HT-LiCoO₂ by r2SCAN+rVV10 -> volume 7.9 A^3/atom; vs experimental value: volume 8.04 Å³/atom (298 K, diffraction)
Tl2Ba2CaCu2O8 in I4/mmm by revPBE -> volume 15.8 A^3/atom; vs experimental value: volume 14.52 Å³/atom (diffraction)
Na2B8O13 in P21/c by r2SCAN0 -> volume 10.3 A^3/atom; vs experimental value: volume 10.70 Å³/atom (diffraction)
ordered Ba₀.₅Sr₀.₅TiO₃ in Fm3̄m, No. 225 by r2SCAN+D4 -> volume 12.3 A^3/atom
LuN in Fm-3m by OFR2 -> volume 13.1 A^3/atom; vs experimental value: volume 13.53 Å³/atom (diffraction)
Ti₃O₅(OH)₂ in C2/m, No. 12 by B3LYP -> volume 12.1 A^3/atom; vs experimental value: volume 11.31 Å³/atom (300 K, diffraction)
cubic KTaO₃ by PBE -> volume 13.0 A^3/atom; vs experimental value: volume 12.69 Å³/atom (298 K, diffraction)
hexagonal InN by HSE06+D3 -> volume 15.1 A^3/atom; vs experimental value: volume 15.39 Å³/atom (diffraction)
KF in Fm3̄m, No. 225 by r2SCAN+D3 -> volume 18.4 A^3/atom; vs experimental value: volume 19.11 Å³/atom (diffraction)
tetragonal BiOBr by HSE06 -> volume 22.9 A^3/atom; vs experimental value: volume 20.64 Å³/atom (diffraction)
lawsonite (CaAl₂Si₂O₇(OH)₂·H₂O) in Cmcm, No. 63 by PBE -> volume 9.2 A^3/atom; vs experimental value: volume 8.90 Å³/atom (diffraction)
D03 Fe₃Si by vdW-DF-cx -> volume 10.7 A^3/atom; vs experimental value: volume 11.24 Å³/atom (diffraction)
geikielite (MgTiO3) in R-3 by PBE+D3 -> volume 10.3 A^3/atom; vs experimental value: volume 10.25 Å³/atom (diffraction)
rock-salt SrTe in Fm3̄m, No. 225 by PBEsol -> volume 36.1 A^3/atom
NaSi₃BO₈ in P1̄, No. 2 by vdW-DF2 -> volume 11.8 A^3/atom; vs experimental value: volume 11.30 Å³/atom (diffraction)
titanite-type CaSi2O5 in C2/c by r2SCAN, at 300 K with vibrations -> volume 10.1 A^3/atom; vs experimental value: volume 10.00 Å³/atom (diffraction)